Crystal  Space group  System  Functional  Remark  Result  experiment
Mo3Te2Se4  -  sheet  HSEsol  -  computed band gap E$_g$ 1.9 eV  -
molybdenum phosphide MoP  P3m1  neutral vacant phosphorus site, 36-atom cell, P-rich growth conditions  GGA-PBE  -  E$_f$ 3.0 eV  -
Ni$_2$PdAu intermetallic  Pmm2  -  GGA-PBE  -  total magnetic moment per atom 0.4 μ_B/atom  -
ordered MgSn$_{0.5}$Si$_{0.5}$N$_2$  I$\bar{4}$  neutral interstitial magnesium, 32 atoms/cell  PBE0@PBE  doubtful  computed maximum gap around the Fermi energy 2.164 eV  -
LiPt$_6$Cd intermetallic  P4/mmm  nickel on the cadmium site, substitution level 1/4  r²SCAN  doubtful  total spin moment per cell 1.166 μ_B; largest on-site spin moment 0.970 μ_B  -
CsRbPdBr$_5$Cl  Imm2  -  GGA-PBEsol  -  E$_f$ -1.2 eV/atom  -
ordered In$_{0.75}$Ga$_{0.25}$Se  Pm  two-dimensional structure, layer count 2  MACE-MPA-0+D3(BJ) (machine-learned potential)  -  cleavage energy 0.3 J/m²  -
ordered Hf$_{0.6}$Zr$_{0.4}$N  C2/m  neutral interstitial nitrogen, 30-atom supercell, referenced to the pure elements  GGA-PBE  doubtful: it includes the strain energy of another functional's geometry  E$_f$ 2.7 eV  -
gold thallium selenide AuTlSe$_2$  I$\bar{4}$m2  (100) surface, film thickness 5.5 Å  r2SCAN+rVV10  -  E$_{vac}$ − E$_F$ 5.1 eV  -
Heusler Co2MnGa  Fm-3m  (110) surface, 8.1 Å film  GGA-PBE  -  D(E) averaged from about 0.2 eV below to about 0.2 eV above E$_F$ 0.973 states/eV per atom; largest on-site spin moment 3.154 μ_B  -
ordered In$_{0.5}$Al$_{0.5}$P  R3m  -  r²SCAN  -  E$_f$ -0.5 eV/atom  -
(11$\bar{2}$0)-oriented PbSnSTe surface  R3m  film thickness 6.6 Å  GGA-PBE  -  average nearest-neighbor distance 2.743 Å; film thickness (nucleus to nucleus) 4.614 Å; minimum distance between any two atoms 2.554 Å  -
ordered Mg$_{0.5}$Cd$_{0.5}$S$_{0.25}$Se$_{0.25}$Te$_{0.5}$  Pmm2  -  GGA-PBEsol  -  compression modulus 45 GPa  -
(110)-oriented rock-salt SrTe surface  Fm$\bar{3}$m  film thickness 11.9 Å  HSE06+D3(BJ)  -  computed band gap E$_g$ 2.2 eV  bulk SrTe (Fm-3m): smallest direct gap = 3.6 eV (optical spectroscopy)
Co3NiSi8  I4/mmm  neutral Co vacancy (site 1 of 2), 24-atom cell, from the pure elements  GGA-PBE  doubtful: it includes the strain energy of another functional's geometry  E$_f$ 2.1 eV  -
lead tin zinc selenide PbSnZnSe$_3$  P3m1  neutral vacant selenium site (next to 3 Pb and 3 Sn), 24-atom supercell, referenced to the pure elements  rev-vdW-DF2  -  E$_f$ 1.8 eV  -
ordered ScIn$_{0.25}$Ga$_{0.25}$Al$_{0.5}$O$_3$  R3  -  GGA-PBE  -  D$_{calc}$ 4.626 g cm⁻³; average nearest-neighbor distance 1.975 Å; lattice parameter a 5.219 Å; unit-cell parameter c 27.86 Å; average distance between In and its 6 nearest neighbours 2.225 Å; average distance between Ga and its 6 nearest neighbours 2.063 Å  -
zirconium selenide ZrSe$_3$  P2$_1$/m  -  r²SCAN  doubtful: it includes the strain energy of another functional's geometry  E$_f$ -1.2 eV/atom  -
titanium niobium oxide TiNbO$_4$  Pc  -  PET-OMat-S (machine-learned potential)  -  atomic volume 12 Å^3/atom  -
Cd3SSeTe  P3m1  (11-20) surface, 6.5 Å film  GGA-PBEsol  -  average nearest-neighbor distance 2.563 Å; film thickness (nucleus to nucleus) 5.071 Å; minimum distance between any two atoms 2.454 Å  -
potassium scandium oxide KScO$_2$  R$\bar{3}$m  -  DFT-LDA  -  lattice parameter a 3.169 Å; unit-cell parameter c 17.94 Å  a = 3.22, c = 18.3 Å (α-NaFeO2 type, powder)
Ni2AgSn  R-3m  Cu substituting for Ag, under +1.6% of biaxial strain in the (111) plane, 25% Cu  WC  -  D(E) averaged from about 0.4 eV below to about 0.4 eV above E$_F$ 0.630 states/eV per atom  -
Te5Se3  I4/mmm  -  rev-vdW-DF2  -  D(E) averaged from about 0.4 eV below to about 0.4 eV above E$_F$ 0.621 states/eV per atom; max. Γ phonon freq. (computed cell) 152.0 cm^-1  -
NbWAl6  Cmmm  Sn substituting for Al (site 1 of 3), 1 in 24  r²SCAN  doubtful  D(E) averaged from about 0.4 eV below to about 0.4 eV above E$_F$ 0.353 states/eV per atom  -